DFT results

According to MACE-MPA-0 (machine-learned potential), FeLiF4 (space group #65) (+0.8% axial strain in the [100] direction) has a V/N of 12.1 Å³ per atom.
According to evGW0@r²SCAN, tetragonal SiS2 (space group I-42d) (+1.6% biaxial strain in the (001) plane) has a theoretical electronic band gap of 4.94 eV.
At the HSE06 level, L12 SnNi3 (-0.8% axial strain in the [001] direction) shows a theoretical electronic band gap of 0.00 eV. Experiment gives unstrained SnNi3 (P63/mmc) a band gap of 0 eV (a metal, no gap).
According to GGA-PBEsol, Zn4BeSSe4 (space group #160) has an average electron effective mass of 0.14 m0.